First-principles data

1. SnTe₄V (No. 10): GGA-PBE (remark: not the ground state; doubtful: the run may have ended in a false, metastable or unconverged electronic or spin state) net magnetic moment 0.0 μB/atom
2. MnFePd3Ni3 (Pmmm): GGA-PBEsol net magnetic moment 1.2 μB/atom
3. BaHfO₆Ti₂ (No. 155): GGA-PBE net magnetic moment 0.2 μB/atom
4. O₂SeV₂ (No. 109), at p = 4.5 GPa: DFT-LDA net magnetic moment 0.0 μB/atom
5. CoFe₃ (No. 123), -0.75% (001) biaxial strain: GGA-PBEsol net magnetic moment 2.3 μB/atom; vs measured: unstrained Fe0.75Co0.25 (alloy, Im-3m): saturation moment per atom 2.45 μB (magnetization)
6. MnGeO₃ (manganese metagermanate) (No. 161): HSEsol (remark: not the ground state) net magnetic moment 1.0 μB/atom
7. MoS₆TaZr, sheet: GGA-PBEsol net magnetic moment 0.0 μB/atom
8. F₃LiV (No. 148): GGA-PBE net magnetic moment 0.0 μB/atom